DFT results

Calculations on Sc₂MgGeO₆ (space group P2₁/c, #14) with optB88-vdW yield a calculated electronic band gap of 4.43 eV.

Calculations on intermetallic Ti₃Pt₂CuAl₆ (space group Imm2, #44) (+3% biaxial strain in the (010) plane) with PET-OMAD-S (machine-learned potential) yield a V/N of 15.2 Å3/atom.

Calculations on chalcopyrite copper gallium sulfide with PBEsol yield a V/N of 18.6 Å3/atom. As measured, it has a volume of 18.72 Å³/atom (diffraction).

Calculations on cerium ruthenium aluminum oxide (Ce₂RuAlO₆) (space group P4/mmm, #123) with PBEsol yield a unit-cell parameter a of 5.400 Å, a lattice parameter c of 3.821 Å, a ρ of 7.516 g/cm³ and a mean nearest-neighbour (NN) spacing of 2.034 Å.

With PET-OMat-S (machine-learned potential), we obtain for an atomically thin sheet of ordered Hf₀.₅Ti₀.₅SSe (+1.5% biaxial strain in its plane) a strain energy of 4.224 meV atom⁻¹ and an average in-plane stress (tensile positive) of 1.181 N/m.

Calculations on LiZnB2 (space group P-6m2) (at 2 GPa) with PBE yield a mean density of states in a window of roughly ±0.2 eV centred on EF of 0.149 states/eV per atom and a mean magnitude of the group velocity on the Fermi surface of 10.62 10⁵ m/s.

With PET-OMat-S (machine-learned potential), we obtain for In₃NAs₂ (space group Imm2, #44) an enthalpy of formation of -0.05 eV per atom.

With SCAN, we obtain for silicon carbide (space group P3m1, #156) (remark: doubtful: it includes the strain energy of another functional's geometry) an enthalpy of formation of 0.59 eV per atom. Experiment gives SiC (β, cubic, F-43m) a formation enthalpy of -0.338 eV/atom (298 K).